Simulation summary

With LDA, we obtain for Sn$_3$ZnO$_4$ (space group R3m, rhombohedral) (at 1 GPa) a hole effective mass (harmonic mean over directions) of 1.201 m₀.

With PBE, we obtain for TaAl (space group Pm$\bar{3}$m, cubic) an E$_{form}$ of 0.08 eV atom⁻¹. Experiment gives TaAl (phase not stated) a formation enthalpy of -19.2 kcal/mol, or -0.416 eV/atom (298 K).

Calculations on scheelite-type AgTcO4 (space group I41/a) (+3% uniaxial strain along [001]) with PET-OMAD-S (machine-learned potential) yield a cell volume per atom of 13.2 Å^3/atom. Measurements on unstrained AgTcO4 (I41/a) find a volume of 13.84 Å³/atom (100 K, diffraction).

Calculations on MgTaNbO$_6$ (space group P$\bar{4}$2$_1$m, tetragonal) (biaxial ε$_∥$ = -1.2%, (001) plane) with PBEsol yield a cell volume per atom of 11.2 Å^3/atom.

Calculations on beta-Si$_3$N$_4$ (space group P6$_3$/m, hexagonal) with PBE (remark: without LO-TO splitting) yield an ω$_{max}$(Γ) of 1029 1/cm. In the lab, it shows a highest zone-centre phonon of 1047 cm⁻¹ (Raman).

Calculations on Co2Ti2NiCuAl6 (space group Pmm2) with MACE-MPA-0 (machine-learned potential) yield a bulk modulus of 147 GPa.

With PET-MAD-S 1.6+D3(BJ) (machine-learned potential), we obtain for Al$_4$PAs$_2$Sb (space group Amm2, orthorhombic) a cell volume per atom of 23.5 Å^3/atom.

Calculations on CoF$_2$ (space group P4$_2$/mnm, tetragonal) (biaxial ε$_∥$ = -3%, (001) plane) with PBEsol yield a largest atomic spin magnetic moment of 2.556 μB, a strain energy of 11.26 meV atom⁻¹ and an avg. in-plane stress (+ = tension) of -4.951 GPa. When unstrained CoF2 (rutile, P42/mnm) is measured, the ordered moment is 2.57 μB (powder, for Co, neutron diffraction).

With PBE+U, we obtain for CsInVO₄ (space group Imm2, orthorhombic) a total magnetic moment per atom of 0.00 μB per atom.

With PBE0@PBE, we obtain for beta-Ge$_3$N$_4$ a calculated electronic band gap of 3.88 eV.

Calculations on Sc$_2$BiAlO$_6$ (space group R3, rhombohedral) with PBEsol yield a calculated electronic band gap of 2.51 eV.

Calculations on KBiTe$_2$ (space group R$\bar{3}$m, rhombohedral) (biaxial ε$_∥$ = +1.6%, (0001) plane) with PBE yield a calculated electronic band gap of 0.97 eV.

Calculations on a sheet of Sb2SeTe2 with HSE06 yield a calculated E$_g$^dir of 1.243 eV.

Calculations on TiTaSiGe (space group Pmm2) (+1% uniaxial strain along [010]) with r2SCAN yield a maximum first-shell Si–neighbour separation r$_{max}$ of 2.709 Å and an avg. transverse strain ε$_T$ of -0.355 %.

Calculations on CsRbF2 (space group P4/mmm) with PBE+D3(BJ) (remark: doubtful) yield a hole effective mass (harmonic mean over directions) of 1.990 m₀.

Calculations on a sheet of ZrS2 (-0.75% biaxial strain in its plane) with PBEsol yield a min. optical phonon freq. at Γ (imag. as negative) of 158.9 1/cm.

Calculations on CrSBr (space group Pmmn, orthorhombic) with LDA (VWN) yield a total magnetic moment per atom of 1.00 μB per atom. As measured, it has a saturation moment per atom of 0.9167 μB (orthorhombic layered van der Waals, single crystal, in a saturating field, magnetization).

With PBEsol, we obtain for CsGaRe$_2$O$_6$ (space group P4/mmm, tetragonal) (biaxial ε$_∥$ = -1%, (001) plane) a lattice strain Δd/d$_0$ of the (001) planes of 0.383 %.

With PBE+U, we obtain for Ba$_2$GdInSe$_5$ (space group Cmc2$_1$, orthorhombic) a total magnetic moment per atom of 0.78 μB per atom.

With PBE, we obtain for WGeSi (space group Cm, monoclinic) (biaxial ε$_∥$ = +1%, (001) plane) a lattice parameter along the a axis of 12.88 Å, a b-axis lattice constant of 3.321 Å, a lattice parameter c of 8.086 Å, a crystallographic density D$_x$ of 10.64 g cm⁻³, an average nearest-neighbour interatomic distance of 2.639 Å and a shortest center-to-vertex distance in the W coordination polyhedron of 2.633 Å.

Calculations on MgSnO2 (space group Imma) (+1.5% uniaxial strain along [010]) with LDA yield a calculated electronic band gap of 1.57 eV.

Calculations on ordered W$_{0.6}$Mo$_{0.4}$Si$_2$ (space group Fmmm, orthorhombic) (ε_[100] = +3%, uniaxial) with PBEsol yield a lattice parameter along the a axis of 4.661 Å, a b-axis lattice constant of 7.787 Å, a lattice parameter c of 22.55 Å, a crystallographic density D$_x$ of 8.311 g cm⁻³, an average nearest-neighbour interatomic distance of 2.578 Å and a shortest center-to-vertex distance in the Mo coordination polyhedron of 2.587 Å.

Calculations on Fe$_8$Co$_7$Ni (space group P4/mmm, tetragonal) with MACE-MPA-0 (machine-learned potential) yield a cell volume per atom of 11.7 Å^3/atom.

With r2SCAN, we obtain for Pb$_3$ZrHf$_2$O$_9$ (space group P4/mmm, tetragonal) (remark: doubtful) an electron effective mass of 0.29 m₀.